First-principles data

| Compound | Symmetry | Case | Functional | Remark | ρ(300 K) [uOhm cm] | measured |
|---|---|---|---|---|---|---|
| TaMoAs₂ | Imm2 | - | DFT (PBEsol) | - | 25.0 | - |
| La₂Cu₂Sn | Immm | - | r2SCAN meta-GGA | - | 62.2 | - |
| rocksalt TiN | - | (111) biaxial strain, ε_∥ = +2.4%, ε_⊥ = 0 | r2SCAN meta-GGA | - | 22.2 | unstrained TiN (Fm-3m): resistivity 21.7 μΩ cm (bulk) |
| Ba₂AgSi | R3m | - | r2SCAN meta-GGA | doubtful | 42.6 | - |
| BaPdNiGa | R3m | - | r2SCAN meta-GGA | - | 28.6 | - |
| HfTaCSb | P6̄m2 | - | DFT (PBEsol) | - | 22.4 | - |
| ordered ScTe₀.₅S₀.₅ | P6₃/mmc | (0001) biaxial strain, ε = -3.6% | DFT (PBEsol) | - | 18.3 | - |
| ScZrSnN | P6₃mc | - | r2SCAN meta-GGA | - | 22.6 | - |
| α-Ti | P6₃/mmc | -2.4% strain applied along the [11̄00] axis | DFT (PBEsol) | - | 52.8 | unstrained Ti (P63/mmc): resistivity 41.7 μΩ cm (298 K, conductivity) |
| NiTeSe | Pmn2₁ | - | r2SCAN meta-GGA | - | 35.9 | - |
| VNiSi | C2/m | - | r2SCAN meta-GGA | - | 46.2 | - |
| HfRuIr₆ | P4/mmm | - | r2SCAN meta-GGA | - | 16.1 | - |
| LaCuGa₂Al₄ | P4/mmm | - | DFT (PBEsol) | - | 20.9 | - |
| NbSiAs | P4/nmm | (110) biaxial strain, ε = -2% | DFT (PBEsol) | - | 33.8 | unstrained NbSiAs (P4/nmm): resistivity 410 μΩ cm (300 K) |
| Ta₃In | P4/mmm | +1.6% strain applied along the [001] axis | r2SCAN meta-GGA | - | 28.1 | - |
| YTiRu2 | P4/mmm | - | r2SCAN meta-GGA | - | 5.6 | - |
| Ti3In | Pmmn | - | r2SCAN meta-GGA | - | 67.5 | - |
| LuNi₂B₂C | I4/mmm | - | r2SCAN meta-GGA | - | 47.3 | resistivity 36 μΩ cm (single crystal, 300 K, dc transport) |
| PdB₃ | P6̄m2 | - | r2SCAN meta-GGA | - | 18.9 | - |
| ordered Zr₀.₂₅Ti₀.₇₅Zn | P4mm | - | r2SCAN meta-GGA | - | 50.2 | - |
| VMo₂ | P3̄m1 | - | r2SCAN meta-GGA | - | 5.3 | - |
| Ta2WVC2 | Pm | - | r2SCAN meta-GGA | - | 19.3 | - |
| Sc₂RuPd | P4/mmm | lattice fixed to that of Sc₂RuNi | r2SCAN meta-GGA | - | 5.1 | - |
| ZnSc₃Ru₂ | P4/mmm | - | r2SCAN meta-GGA | - | 11.3 | - |